| compound | symmetry | case | measured | functional | remark | result |
|---|---|---|---|---|---|---|
| VWIn | P3m1 | - | - | MACE-MPA-0 (machine-learned potential) | - | c44 50.76 GPa; ν (Hill average) 0.368; aggregate compressional wave velocity VP 4.658 km/s; polycrystalline transverse sound velocity 2.129 km/s; Debye characteristic temperature from elastic data 280.2 K |
| NaCrHfTe4 | Cm | spins alternating (001) planes | - | DFT (r2SCAN) | - | volumetric mass density 5.767 g/cm³; mean nearest-neighbour distance 2.857 Å |
| C6H2Cl2O4 | P2_1/c, no. 14 | at 1.5 GPa | - | r²SCAN+D3(BJ) | - | calculated direct gap Eg,dir 1.048 eV |
| dry ice (carbon dioxide) | - | - | Young's modulus = 13.12 GPa (solid, 80 K), Poisson's ratio = 0.26 (80 K) | optB88-vdW | - | modulus of rigidity (Hill average) 6.14 GPa; E_VRH 15.95 GPa; ΔE relative to Cmce -7.31 meV atom⁻¹; ν (Hill average) 0.299 |
| NbAu2 | P6/mmm, no. 191 | -4.5% biaxial strain in the (11-20) plane | - | WC | doubtful | mean Fermi velocity ⟨vF⟩ 5.575 10⁵ m/s |
| LuLiSn2 | P4/nmm, no. 129 | on the lattice of LuZnSn2 | - | DFT (PBEsol) | - | electronic DOS in a window of about ±0.2 eV centered on the Fermi energy 0.495 states/eV per atom |
| MoMnFeZn | F-43m, no. 216 | - | - | DFT (PBEsol) | - | mean atomic volume 12.1 Å3/atom |
| Mg3Zn4Si2 | P-62m, no. 189 | - | - | hybrid DFT (HSE06) | - | minimum optical phonon frequency ω_min at the Γ point (imaginary modes negative) 91.07 cm-1 |